CsPO3 (P21/c): calculated and measured properties

Formation energy
- calculated, r²SCAN0: -2.496 eV/atom
- calculated, r2SCAN meta-GGA: -2.452 eV/atom
- calculated, HSE06 hybrid DFT: -2.355 eV/atom
- calculated, r²SCAN+rVV10: -2.499 eV/atom
- measured: -1241 kJ/mol, or -2.573 eV/atom (formation enthalpy, 298.15 K, National Bureau of Standards evaluation)